DFT results

compound  symmetry  case  theory  remark  result  measured
Ti4VC4  I4/m, no. 87  -  SCAN  doubtful: it includes the strain energy of another functional's geometry  ΔEf -0.90 eV atom⁻¹  -
cassiterite (SnO2)  -  -  DFT-PBEsol  -  atomic volume 12.2 Å3/atom  volume = 11.92 Å³/atom (diffraction)
W2Nb2Si3Ge  Pm, no. 6  -  hybrid DFT (HSE06)  doubtful: it includes the strain energy of another functional's geometry  ΔEf -0.17 eV atom⁻¹  -
InGa4P5  I-4m2, no. 119  -  r2SCAN+SOC  -  reciprocal of the direction-averaged inverse hole effective mass 0.264 m_e  -
CaLaPt4  C2/m, no. 12  -  BLYP  -  density of states within about 0.4 eV of the Fermi energy 0.641 states/eV per atom  -
In4NAs3  Pmm2, no. 25  -  vdW-DF-cx  -  density of states within about 0.4 eV of the Fermi energy 0.075 states/eV per atom  -
Ba3Sr3B2P2O6  P-6m2  -  HISS  doubtful: it includes the strain energy of another functional's geometry  mixing energy relative to Sr3BPO3 and Ba3BPO3 in the P63/mmc structure 18.10 meV/atom  -
CdZn3Se2Te2  Pm, no. 6  -3.6% (010) biaxial strain  DFT-PBEsol  without LO-TO splitting  highest Γ-point phonon frequency 229 cm^-1  -
tetragonal Ru2Ge3  -  +3% (001) biaxial strain  PET-OMat-S (machine-learned potential)  -  ΔE vs. the undeformed cell 27.44 meV/atom; mean biaxial stress (tension positive) 8.826 GPa  -
CaCuF6  R-3, no. 148  +0.8% (0001) biaxial strain  SevenNet-l3i5 (machine-learned potential)  -  ΔE vs. the undeformed cell 0.096 meV/atom; mean biaxial stress (tension positive) 0.141 GPa  -
rock salt CaO  -  -  r2SCAN+D4  -  low-frequency dielectric constant 13.8  static permittivity = 11.8 (ceramic, at 1 MHz)
Mo3Au2  I4/mmm, no. 139  -  hybrid DFT (HSE06)  -  atomic volume 16.3 Å3/atom  -
NiCu3Ag2  P-3m1, no. 164  -  OFR2  -  atomic volume 13.1 Å3/atom  -
La2PtPdP2  P-6m2  -  DFT (r2SCAN)  -  a 4.248 Å; cell length c 8.128 Å; density ρ 8.382 g cm⁻³; mean nearest-neighbour distance 2.696 Å; shortest Pt–neighbor distance in the first coordination shell 2.453 Å; longest Pt–X distance (X = first-shell neighbor) 2.453 Å  -
InGa6Sb7  R3m, no. 160  -  PET-OMAD-S (machine-learned potential)  -  elastic stiffness coefficient c44 21.31 GPa; Poisson's ratio (Voigt–Reuss–Hill average) 0.277; empirical Vickers hardness estimate 3.659 GPa; polycrystalline longitudinal sound velocity 3.747 km/s; polycrystalline shear wave velocity 2.081 km/s; Debye temperature from elastic constants 223.6 K  -
ScZrN  P-6m2, no. 187  +1.5% (11-20) biaxial strain  MS-PBEl  -  atomic volume 16.5 Å3/atom  -
TaRu3  P63/mmc  -  AM05  -  density of states within about 0.2 eV of the Fermi energy 1.222 states/eV per atom  -
Y2Fe2BC  Imma, no. 74  -  DFT (r2SCAN)  -  average nearest-neighbor distance around C (CN = 4) 1.930 Å  -
CdZnPbO4  Imma, no. 74  -  GW (G0W0@r2SCAN)  -  computed minimum direct band gap 0.611 eV  -
β-Li3Sb  -  -  DFT-PBEsol  -  ΔEf -0.65 eV atom⁻¹  -
Nb3Co  Fm-3m, no. 225  -  optB88-vdW  -  elastic stiffness coefficient c44 64.18 GPa; Poisson's ratio (Voigt–Reuss–Hill average) 0.324; polycrystalline longitudinal sound velocity 5.722 km/s; polycrystalline shear wave velocity 2.923 km/s; Debye temperature from elastic constants 387.1 K  -
CuC4N2H4Cl2  C2/m, no. 12  -  r2SCAN+D4  -  atomic volume 11.4 Å3/atom  volume = 11.66 Å³/atom (293 K, diffraction)
VTaNb  P3m1, no. 156  -  PET-OMat-S (machine-learned potential)  -  VRH shear modulus G 18.08 GPa; polycrystalline Young's modulus (Hill) 52.41 GPa; elastic stiffness coefficient c11 191.4 GPa; elastic stiffness coefficient c12 168.6 GPa; elastic stiffness coefficient c13 154.4 GPa; elastic stiffness coefficient c33 208.7 GPa  -
Co7Al  Fm-3m, no. 225  -0.75% [001] uniaxial strain  DFT-PBEsol  -  frequency of the lowest Γ-point optical mode (negative values denote imaginary frequencies) 94.67 cm^-1  -
CoNi3S4  P-43m, no. 215  -  MACE-MPA-0 (machine-learned potential)  -  atomic volume 16.4 Å3/atom  -
Mg2Cd2Se3S  P1, no. 1  -  DFT (r2SCAN)  -  reciprocal of the direction-averaged inverse hole effective mass 0.547 m_e; highest Γ-point phonon frequency of the simulation cell 344.3 cm^-1; mixing energy relative to MgCdSe2 and MgCdS2 in the Pc structure -4.810 meV/atom  -
Ga6P3SbAs2  Cm, no. 8  -  HSEsol  -  computed band gap 1.02 eV  -
HfPd6Zn  P4/mmm  +0.75% biaxial strain in the (001) plane  DFT (r2SCAN)  without LO-TO splitting  highest Γ-point phonon frequency 208 cm^-1  -
chalcopyrite ZnSnP2  -  -  PET-OMAD-S (machine-learned potential)  -  average lattice thermal conductivity at 300 K 36.50 W m-1 K-1; phonon thermal conductivity κph in the plane normal to c at 300 K 36.17 W m-1 K-1; κL along the c axis at 300 K 37.16 W m-1 K-1; orientation-averaged phonon thermal conductivity at 300 K for isotopically pure material 41.93 W m-1 K-1  thermal conductivity = 4.2 W/(m K) (polycrystal, 300 K, flash thermal diffusivity)
Sn3Ge2S10  P-3m1, no. 164  -0.8% (0001) biaxial strain  DFT (LDA)  -  ΔE vs. the undeformed cell 1.367 meV/atom; mean biaxial stress (tension positive) -1.332 GPa  -
SnGe  Cmc2_1, no. 36  -  DFT (LDA)  -  ΔEf 0.34 eV atom⁻¹  -
CsPdO6Cl  P312  -  DFT-PBEsol  doubtful: two programs disagree under PBEsol  reciprocal of the direction-averaged inverse hole effective mass 4.626 m_e  -